[GGA-PBEsol] BaPdPt₂O₆ in #65, on the lattice of SrPdPt2O6: lowest optical phonon at the zone centre (negative if imaginary) = 65.46 cm⁻¹
[r²SCAN] PtNi₃ in #166: formation energy = 0.0 eV/atom
[LDA] CsCaLaCl₆ in #149 (remark: doubtful: it relaxed to a cell whose proportions differ from the given one's by over 8%): volume = 34 Å³/atom
[LDA] Ga₄Al₂BAs₇ in #160 (remark: doubtful: it includes the strain energy of another functional's geometry): formation energy = -0.2 eV/atom
[mTASK] BeHg3S4 in P-43m: mean electron effective mass = 0.17 m_e
[optB88-vdW] Au₃Cu in #139, +2.4% biaxial strain in the (100) plane: density of states within about 0.2 eV of the Fermi level = 0.275 states/eV per atom, mean Fermi velocity = 11.28 10⁵ m/s, energy relative to the unstrained cell = 0.848 meV/atom, mean in-plane stress, positive in tension = 0.389 GPa
[HSE] TiAgGa₂ in #123: formation energy = -0.3 eV/atom
[rev-vdW-DF2] Ti₃S₄Se₂ in #156 (remark: doubtful: it includes the strain energy of another functional's geometry): formation energy = -1.4 eV/atom
[PET-OMAD-S (machine-learned potential)] Hf₃ZrCN₃ in #25 (remark: without LO-TO splitting): highest zone-center phonon frequency = 625 cm-1
[r2SCAN+D3(BJ)-ATM] HfTi₅In₂ in #65: formation energy = -0.2 eV/atom
[HISS] V₄AlMo₃ in #69 (remark: without LO-TO splitting): highest zone-center phonon frequency = 433 cm-1
[r²SCAN] kesterite Cu₂ZnSnSe₄ in #82, -2% uniaxial strain along [001] (remark: without LO-TO splitting): highest zone-center phonon frequency = 226 cm-1; vs expt.: unstrained Cu2ZnSnSe4 (I-4): highest zone-centre phonon = 236 cm⁻¹ (powder, Raman)
[HSE] HfS in P63/mmc, on the lattice of TiS (remark: without LO-TO splitting): highest zone-center phonon frequency = 459 cm-1
[mBEEF] K₂CdO₂ in #139 (remark: doubtful): hole mass (harmonic mean over directions) = 2.938 m_e
[r2SCAN+D3(BJ)] In₃GaSe₄ in #160, -1.6% uniaxial strain along [11-20]: lattice constant a = 3.949 Å, lattice constant c = 50.35 Å, density = 5.405 g/cm³, mean distance to the nearest neighbour = 2.591 Å, shortest distance from Ga to its first shell of neighbours = 2.507 Å, longest distance from Ga to its first shell of neighbours = 2.614 Å
[LDA+SOC] Hf2AgCu in P4/mmm: calculated band gap = 0.0 eV